{"compound": "L11 NiCu", "method": "DFT (PBEsol)", "mean Fermi velocity [10⁵ m/s]": 3.601}
{"compound": "Cd2Hg2SeTe3", "space_group": "R3m", "method": "B3LYP", "calculated band gap [eV]": 0.44}
{"compound": "cobaltous chloride (CoCl2)", "system": "2D form, biaxially strained in plane by +3.6%", "method": "DFT-LDA", "largest spin moment on one atom [μB]": 2.412, "energy relative to the unstrained cell [meV/atom]": 15.74, "mean in-plane stress, positive in tension [N/m]": 1.877}
{"compound": "hexagonal zinc monoselenide", "method": "DFT (PBEsol)", "remark": "doubtful", "mean electronic relative permittivity": 7.268, "long-wavelength refractive index (mean over directions)": 2.696, "experimental value": "ZnSe (F-43m): electronic permittivity 5.9, refractive index 2.4462 (polycrystal, at 2000 nm, 293 K)"}
{"compound": "MoSeTe", "space_group": "P63mc", "system": "-1% biaxial strain in the (0001) plane", "method": "GW (G₀W₀@PBE)", "calculated band gap [eV]": 0.93}
{"compound": "B1 gallium mononitride", "method": "SevenNet-0+D3(BJ) (machine-learned potential)", "remark": "without LO-TO splitting", "highest zone-center phonon frequency [cm⁻¹]": 170, "experimental value": "GaN (F-43m): highest zone-centre phonon 552 cm⁻¹"}
{"compound": "InGaBi2", "space_group": "R3m", "method": "DFT-LDA", "density of states within about 0.2 eV of the Fermi level [states/eV per atom]": 0.121}
{"compound": "Al6P4SbAs", "space_group": "Pm", "method": "GFN1-xTB (tight binding)", "volume [Å³ per atom]": 21.9}
{"compound": "NbPtS4", "space_group": "P2/m", "method": "PBE+D3(BJ)", "density of states at the Fermi level [states/eV per atom]": 0.668}
{"compound": "Ba2SnTiO6", "space_group": "Amm2", "system": "at the lattice parameters of Pb2SnTiO6", "method": "DFT (PBE)", "static dielectric constant": 21.5}
{"compound": "Zn3SSeTe", "space_group": "Cm", "method": "DFT (PBE)", "shortest distance from Zn to its first shell of neighbours [Å]": 2.362, "longest distance from Zn to its first shell of neighbours [Å]": 2.654}
{"compound": "TiSiN2O", "space_group": "Cc", "method": "DFT (PBEsol)", "lattice constant a [Å]": 9.570, "lattice constant b [Å]": 5.816, "lattice constant c [Å]": 5.095, "density [g/cm³]": 2.810, "mean distance to the nearest neighbour [Å]": 1.717, "β of the conventional cell [°]": 90.14}
{"compound": "Mn3Co2Pt5", "space_group": "P2/m", "method": "DFT (PBE)", "density of states within about 0.2 eV of the Fermi level [states/eV per atom]": 0.827, "spin polarisation near the Fermi level [%]": -18.21, "largest spin moment on one atom [μB]": 3.633}
{"compound": "cubic CaTiO3", "space_group": "Pm-3m", "method": "PET-OMAD-S+D3(BJ) (machine-learned potential)", "remark": "without LO-TO splitting", "highest zone-center phonon frequency [cm⁻¹]": 601}
{"compound": "rutile (titanium(IV) oxide)", "system": "(001) in-plane biaxial strain of -1.5%", "method": "Buckingham (force field)", "lowest optical phonon at the zone centre (negative if imaginary) [cm⁻¹]": 115.3}
{"compound": "MnFeCo6", "space_group": "P4/mmm", "system": "on the lattice of MnFePt6", "method": "DFT (PBEsol)", "calculated band gap [eV]": 0.00}
{"compound": "h-boron nitride", "space_group": "P63/mmc", "system": "+2% uniaxial deformation along [0001]", "method": "non-SCC DFTB+LJ (tight binding)", "mean electron effective mass [electron masses]": 0.59}
{"compound": "HfTiZr2O8", "space_group": "I-42m", "system": "+1.5% [001] uniaxial strain, lateral dimensions fixed", "method": "DFT (PBE)", "mean electron effective mass [electron masses]": 2.96}
{"compound": "W2MoS3Se3", "system": "2D form, biaxially strained in plane by +3%", "method": "GLLB-SC", "hole mass (harmonic mean over directions) [m_e]": 1.539}
{"compound": "GeSiO4", "space_group": "P63", "system": "at 12 GPa", "method": "PBE0@PBE", "calculated band gap [eV]": 7.23}
{"compound": "AlB2N2P", "space_group": "P3m1", "method": "DFT (PBEsol)", "lattice constant a [Å]": 2.971, "lattice constant c [Å]": 14.66, "density [g/cm³]": 3.189, "mean distance to the nearest neighbour [Å]": 1.746}
{"compound": "MgZnO2", "space_group": "P-4m2", "system": "ε_biax = +2.4% in the (100) plane, all other strains zero", "method": "DFT (PBE)", "energy relative to the unstrained cell [meV/atom]": 11.42, "mean in-plane stress, positive in tension [GPa]": 6.181}
{"compound": "In2AlGaSSe3", "space_group": "P3m1", "method": "HSE06@PBE", "calculated smallest direct gap [eV]": 1.322}
{"compound": "HfSn3O8", "space_group": "P-42m", "method": "r2SCAN meta-GGA", "remark": "without LO-TO splitting", "highest zone-center phonon frequency [cm⁻¹]": 736}
{"compound": "8H-ZnS", "space_group": "P63mc", "system": "+1.5% uniaxial strain along [0001], other dimensions held", "method": "HSE06@PBE", "calculated band gap [eV]": 3.07, "experimental value": "unstrained ZnS (8H, P63mc): band gap 3.83 eV"}
{"compound": "gallium monophosphide (GaP)", "method": "DFT (PBEsol)", "shear modulus (Hill average) [GPa]": 53.05, "Young's modulus (Hill average) [GPa]": 131.6, "elastic constant C11 [GPa]": 134.1, "elastic constant C12 [GPa]": 59.85, "elastic constant C44 [GPa]": 67.40, "experimental value": "shear modulus 58 GPa (zincblende, isotropic polycrystal average), Young's modulus 142 GPa, C11 141.2 GPa (zincblende, single crystal, 300 K, n-type, 1-8e16 cm-3), C12 62.5 GPa (cubic, single crystal), C44 70.47 GPa (zincblende, single crystal, 300 K, n-type, 1-8e16 cm-3)"}
{"compound": "CoAl2", "space_group": "Cmmm", "system": "under 15 GPa", "method": "r2SCAN meta-GGA", "volume [Å³ per atom]": 11.5}
{"compound": "Lu3ScN", "space_group": "Pm-3m", "system": "under 1.5 GPa", "method": "DFT (PBEsol)", "lattice constant a [Å]": 4.675, "density [g/cm³]": 9.489, "mean distance to the nearest neighbour [Å]": 2.531, "mean distance from the Lu site to its 2 nearest neighbours [Å]": 2.337}
{"compound": "Sr2HfRuO6", "space_group": "P4/mbm", "system": "(001) in-plane biaxial strain of +1%", "method": "r2SCAN meta-GGA", "density of states within about 0.4 eV of the Fermi level [states/eV per atom]": 0.395, "energy relative to the unstrained cell [meV/atom]": 2.598, "mean in-plane stress, positive in tension [GPa]": 3.323}
{"compound": "InGaS3", "space_group": "C2/m", "system": "ε_biax = +2% in the (100) plane, all other strains zero", "method": "DFT (PBE)", "remark": "doubtful", "hole mass (harmonic mean over directions) [m_e]": 1.141}
{"compound": "TiWAg2S4", "space_group": "P3m1", "system": "under 1 GPa", "method": "DFT (PBE)", "lattice constant a [Å]": 3.241, "lattice constant c [Å]": 15.74, "density [g/cm³]": 6.676, "mean distance to the nearest neighbour [Å]": 2.444, "mean distance from the Ti site to its 6 nearest neighbours [Å]": 2.413}
{"compound": "β-PtI2", "space_group": "P21/c", "system": "+1.5% shear strain between [100] and [010]", "method": "rev-vdW-DF2", "energy relative to the unstrained cell [meV/atom]": 0.414, "shear stress [GPa]": 0.278}